Calculated properties

Within PET-OMAD-S+D3(BJ) (machine-learned potential), a 2D sheet of rhombohedral bismuth telluride (R-3m) (1-layer-thick film) is found to have a ΔH_f of -0.08 eV atom⁻¹. The (11-20) surface of rhombohedral Cd2SeTe (R3m) (9.1 Å thin film) was studied in GGA-PBE, where its E_vac − E_VBM equals 5.50 eV. Within GGA-PBE, neutral antisite Ru on the Se sublattice in orthorhombic RuSeTe (Pmn21) (24-atom supercell, referenced to the pure elements) is found to have a formation energy E_f of 3.21 eV. In the lab, WS2 (R3m) shows an electron affinity of 3.62 eV (film, 1 layer, inverse photoemission with UPS). A sheet of 2H-WS2 (P63/mmc) (5 layers) was studied in GGA-PBEsol, where its conduction band minimum below the vacuum level equals 4.14 eV.